Computed values

As measured, Mn2AlB2 (Cmmm) has a = 2.923, b = 11.07, c = 2.899 Å (powder X-ray diffraction, on the paper's own axes). DFT (r2SCAN) gives manganese aluminium boride MAB phase (+1% uniaxial strain parallel to [100]) a unit-cell parameter a of 2.897 angstrom, a cell length b of 10.98 angstrom, a lattice parameter c of 2.810 angstrom, a theoretical density of 5.888 g/cm^3, a nearest-neighbor distance averaged over all atoms of 1.999 angstrom and a d$_{min}$(Mn–first shell) of 2.122 angstrom.